DFT results

Ag₃Sn [Fm3̄m, No. 225], at the lattice parameters of Pd₃Sn; r²SCAN; mean nearest-neighbour distance: 2.758 Å; mean distance d_avg of the 8 nearest atoms from the Ag site: 2.758 Å
Hf₅Mn₃ [P4/mmm, No. 123]; PET-OMat-S (machine-learned potential); VRH shear modulus G: 34.36 GPa; polycrystalline Young's modulus (Hill): 93.90 GPa; second-order elastic constant C11: 227.1 GPa; second-order elastic constant C12: 71.67 GPa; second-order elastic constant C13: 75.30 GPa; second-order elastic constant C33: 166.1 GPa
Ni3Sn [P63/mmc], at 4 GPa; PET-OMat-S (machine-learned potential); mean atomic volume: 12.6 A^3/atom [experimental value: Ni3Sn (P63/mmc) at ambient pressure: volume 12.89 Å³/atom (diffraction)]
Y₂Pt [Pnma, No. 62], biaxially strained by -1% in the (100) plane; r²SCAN; d_max from Y to its first coordination shell: 3.056 Å; strain along the (100) plane normal: 1.065 %
BaSrAu₂S₂F₂ [P4mm, No. 99]; RS-DDH; calculated band gap Eg: 1.36 eV
YGaAl₂N₄ [C2/m, No. 12]; SevenNet-0 (machine-learned potential); VRH shear modulus G: 56.95 GPa; polycrystalline Young's modulus (Hill): 152.0 GPa; Voigt-Reuss-Hill Poisson ratio ν_VRH: 0.334; polycrystalline longitudinal sound velocity: 6.596 km/s; vt (polycrystal): 3.290 km/s; Debye temperature (elastic): 500.3 K
CuWO₃F₂ [P2₁/m, No. 11]; PET-OMat-S (machine-learned potential); mean atomic volume: 13.6 A^3/atom
C₆H₃F₃ [C2/c, No. 15], under 6 GPa pressure; HSE12; calculated band gap Eg: 5.52 eV
MnNiSeS [Pmm2, No. 25]; HSE06; calculated band gap Eg: 0.00 eV
Cd₂HgZnS₄ [Pm, No. 6], (001) biaxial strain, ε∥ = +3%, ε⊥ = 0; r²SCAN; mean nearest-neighbour distance: 2.493 Å; shortest Hg–neighbor distance in the first coordination shell: 2.583 Å; d_max from Hg to its first coordination shell: 2.617 Å
V₆CSb [R3̄, No. 148]; HSE06; E_form: -0.20 eV per atom
tetragonal TlInTe₂, (100) biaxial strain, ε∥ = -3%, ε⊥ = 0; r²SCAN; strain energy Es: 12.88 meV/atom; mean in-plane stress (negative in compression): -2.167 GPa
InGa₄As₃Sb₂ [R3m, No. 160]; PET-OMat-S (machine-learned potential); mean atomic volume: 27.5 A^3/atom
Y2TiCu6 [P6/mmm]; HISS; DOS near EF (about ±0.2 eV): 0.582 states/eV per atom
PdAu₂Zn₂ [R3̄m, No. 166]; PBEsol; DOS near EF (about ±0.2 eV): 0.235 states/eV per atom
Pd₇AuIn₄ [P6̄m2, No. 187], at the lattice parameters of Ni₇AuIn₄; r²SCAN; calculated band gap Eg: 0.00 eV